{"formula": "CaMnGe", "sg": "#62", "experiment": "CaMnGe (P4/nmm): volume 21.53 Å³/atom (diffraction)", "xc": "DFT (r2SCAN)", "average volume per atom [Å3/atom]": 21.0}